Simulation summary

LaTiCoAu (Amm2); PBEsol; V/N: 19.1 A^3/atom
Ge3Si3N8 (R3); MACE-MPA-0+D3(BJ) (machine-learned potential); lowest Γ-point phonon frequency excluding acoustic modes (imaginary reported as negative): 167.7 cm^-1
orthorhombic Cu$_3$Co (Cmmm); SevenNet-l3i5 (machine-learned potential) (remark: without LO-TO splitting); maximum zone-center phonon frequency (no LO-TO splitting): 302 cm^-1
tetragonal FeCo$_2$Ni$_2$ (I4/mmm); PBE; V/N: 11.1 A^3/atom
cubic copper (Cu) (Fm$\bar{3}$m); EAM (force field); bulk modulus B: 139 GPa; vs measured: bulk modulus 137 GPa (fcc)
Au3CuSn4 (P2/m), -2.4% biaxial strain in the (010) plane, other dimensions held; LAK; theoretical E$_g$: 0.00 eV
rhombohedral ZrSi$_5$N$_8$ (R$\bar{3}$m); MACE-MPA-0 (machine-learned potential); bulk modulus B: 251 GPa
tetragonal BaCoFeAs$_2$ (I$\bar{4}$m2), -2% (001) biaxial strain; MACE-MPA-0 (machine-learned potential); energy relative to the unstrained structure: 4.128 meV/atom; average of the two in-plane principal stresses (tension taken as positive): -1.763 GPa
cubic CdAl (Pm$\bar{3}$m); PBE; electronic density of states near the Fermi level (within about 0.2 eV): 0.422 states/eV per atom
orthorhombic HfWSi$_2$ (Pmmm), P = 3 GPa; LDA; theoretical E$_g$: 0.00 eV
SnI2, sheet; HSE06; theoretical E$_g$ (direct): 3.061 eV
trigonal Ge$_3$C (P3m1); PBEsol (remark: doubtful); electronic density of states near the Fermi level (within about 0.2 eV): 0.182 states/eV per atom; Fermi velocity averaged over the Fermi surface: 4.891 10⁵ m/s
rock-salt MgS (Fm-3m); PBE; V/N: 17.8 A^3/atom; vs measured: volume 17.61 Å³/atom (diffraction)
rhombohedral TaNbGe$_2$ (R$\bar{3}$m); r2SCAN; V/N: 18.1 A^3/atom
cubic perovskite cesium germanium iodide; LDA; V/N: 37.9 A^3/atom; vs measured: CsGeI3 (R3m): volume 42.79 Å³/atom (293 K, diffraction)
α-tungsten disilicide, -1.5% (001) biaxial strain; PET-OMat-S (machine-learned potential); energy relative to the unstrained structure: 9.633 meV/atom; average of the two in-plane principal stresses (tension taken as positive): -7.567 GPa